compound, symmetry, system, functional, result, experiment
AlCu, Cmmm, on the lattice of CoCu, DFT-PBE, mean distance to the nearest neighbour 2.452 Å; mean distance from the Al site to its 10 nearest neighbours 2.508 Å, -
MgInAlO4, R3m, +1% uniaxial strain along [1-100], DFT-PBE, volume 12 Å³ per atom, -
tetragonal BaTiO3, -, (100) in-plane biaxial strain of -0.5%, DFT-r2SCAN, lattice constant c 4.093 Å; density 6.005 g/cm³; mean distance to the nearest neighbour 2.084 Å; shortest distance from O to its first shell of neighbours 1.826 Å; longest distance from O to its first shell of neighbours 1.999 Å; strain normal to the (100) plane 0.332 %, "unstrained BaTiO3 (P4mm): density 6.017 g/cm³ (theoretical (fully dense) density); unstrained BaTiO3 (ferroelectric tetragonal perovskite, P4mm): a = 3.992, c = 4.036 Å (300 K)"
W2TeO9, Imma, Imma order with 44% unlike pairs, HSEsol, theoretical band gap 2.8 eV, -